Calculations on the rhombohedral Al4Pt2Ti (10-11) surface in R-3m (10.9 Å thick layer) with PBEsol yield a density of states within about 0.2 eV of the Fermi level of 0.602 states/eV per atom, a largest spin moment on one atom of 0.000 μB and a spin polarisation near the Fermi level of 7.52 %. Calculations on Zr2N2Se in P63/mmc with HISS yield a calculated band gap of 1.55 eV. Calculations on the orthorhombic SnHfGe2O8 (010) surface in Cmmm (9.9 Å thick layer) with HSE06 yield an electron affinity of 4.95 eV. With r2SCAN+SOC, we obtain for a Hf-for-Ta substitution (Hf_Ta) in orthorhombic Au5Ta in Amm2 (substituted fraction x = 1/6) (remark: doubtful: it includes the strain energy of another functional's geometry) a substitution energy of -1.36 eV. Calculations on a two-dimensional (2D) nanosheet of trigonal TlBeSbCl6 in P3 (2-layer-thick film) with rev-vdW-DF2 (remark: doubtful) yield an electron affinity of 2.13 eV. Calculations on the tetragonal CoNa3O2 (100) surface in P4_2/mnm (13.9 Å thick layer) with r2SCAN yield an electron affinity of 1.59 eV. With HSE06, we obtain for the tetragonal ordered In0.8Ga0.2As (100) surface in I-4m2 (6.4 Å thick layer) a calculated band gap of 0.88 eV. Experiment gives In0.8Ga0.2As (alloy, zinc blende, F-43m) a band gap of 0.55 eV (film, 77 K, photoluminescence). With PBEsol, we obtain for monoclinic CdPb5S6 in C2/m (remark: without LO-TO splitting) a highest zone-center phonon frequency of 243 cm⁻¹. With r2SCAN, we obtain for the (100) surface of YRu2Ge2 in I4/mmm (8.4 Å film) a mean distance to the nearest neighbour of 2.546 Å, a distance between the film's outermost nuclei of 6.539 Å and a shortest distance between two atoms of 2.392 Å. With r2SCAN, we obtain for Hf2ZrNbN4 in I-4m2 a formation energy of -1.71 eV per atom. Calculations on the (11-20) surface of CaAlAsO in P63mc (7.8 Å film) with r2SCAN+D3(BJ) yield a calculated smallest direct gap of 2.727 eV. Calculations on Ta substituting for Zn in wurtzite ZnTe in P63mc (1 in 18) with HSE06 yield a net spin moment of the cell of 3 μB and a largest spin moment on one atom of 1.689 μB. With WC, we obtain for a neutral Au monovacancy (V_Au) in hexagonal ordered Ba0.5Sr0.5Au2 in P6/mmm (24-atom supercell) a density of states within about 0.4 eV of the Fermi level of 0.343 states/eV per atom. With r2SCAN+SOC, we obtain for the cubic TaCs2Br6 (110) surface in Fm-3m (11.3 Å thick layer) a work function of 3.84 eV. Calculations on a two-dimensional (2D) nanosheet of Janus SnSSe (3-layer-thick film) with HSE06@PBE (remark: doubtful) yield an electron affinity of 5.58 eV. Calculations on the (100) facet of gersdorffite-Pca21 (nickel arsenide sulfide) (11.2 Å thick layer) with r2SCAN+rVV10 yield a density of states within about 0.2 eV of the Fermi level of 0.452 states/eV per atom. With SevenNet-0 (machine-learned potential), we obtain for a neutral Se antisite on the Br site (Se_Br) in triclinic AuSe6Br2 in P-1 (27-atom simulation cell, with respect to the elemental phases) (remark: doubtful: it includes the strain energy of another functional's geometry) a formation energy of 0.59 eV. With PBEsol, we obtain for the (110) surface of Ta2NbRu2Cu in P4mm (6.4 Å film) a surface energy of 2.36 J/m². Calculations on a (11-20) surface slab of CuScO2 (approximately 10 Å thick, with Y on the outermost Sc sites) with PBEsol yield a calculated smallest direct gap of 2.118 eV. Calculations on a Ru-for-Nb substitution (Ru_Nb) (6-fold site) in hexagonal perovskite Nb4Ba5O15 (substituted fraction x = 1/4) with SevenNet-l3i5 (machine-learned potential) yield a substitution energy of 6.42 eV. With HSE12s, we obtain for the (110) surface of half-Heusler ZrIrAs in F-43m (4.3 Å film) an electron affinity of 3.49 eV. With PBEsol, we obtain for orthorhombic magnesium indium telluride in Ama2 a hole mass (harmonic mean over directions) of 0.246 m_e. With HSE06, we obtain for N substituting for Ni (site 1 of 2) in SrNi4O8 in R-3m (25% N) a net spin moment of the cell of 3 μB and a largest spin moment on one atom of 1.975 μB. With HSE06, we obtain for Ti2InN in P63/mmc a density of states within about 0.4 eV of the Fermi level of 0.387 states/eV per atom. Calculations on a Ni-for-Co substitution (Ni_Co) in CoPtO2 delafossite (25% Ni-doped) with PBEsol+SOC yield a net spin moment of the cell of 1.313 μB, a largest spin moment on one atom of 0.935 μB and a largest orbital moment on one atom, in size of 0.066 μB. With PBEsol, we obtain for orthorhombic CrGe2 in Pnma (remark: without LO-TO splitting) a highest zone-center phonon frequency of 343 cm⁻¹. Calculations on a neutral Hf monovacancy (v_Hf) (site 1 of 2) in trigonal TaHfVC3 in P3m1 (48-atom simulation cell, with respect to the elemental phases) with MACE-MPA-0 (machine-learned potential) yield a formation energy of 5.57 eV. Calculations on rhombohedral Zn2CdS3 in R3m with HISS yield a calculated smallest direct gap of 3.135 eV. Calculations on a neutral Co-on-Ni antisite in IrCoNi2Al4 in R-3m (32-atom cell) with r2SCAN (remark: doubtful: the result may have an error that comes from the set-up or the analysis) yield a mean outward shift of the defect site's first shell of neighbours of -0.008 Å. Calculations on monoclinic CoMo6Ti in C2/m with vdW-DF-C09 yield a density of states within about 0.4 eV of the Fermi level of 0.953 states/eV per atom, a spin polarisation near the Fermi level of -4.08 % and a largest spin moment on one atom of 1.280 μB. Calculations on the (10-11) surface of IrCo in R-3m (4.5 Å film) with HSE06 (remark: doubtful: it includes the strain energy of another functional's geometry) yield a surface energy of 2.41 J/m². Calculations on V2AgGa in P21/m with vdW-DF2 yield a volume of 16.5 Å³ per atom.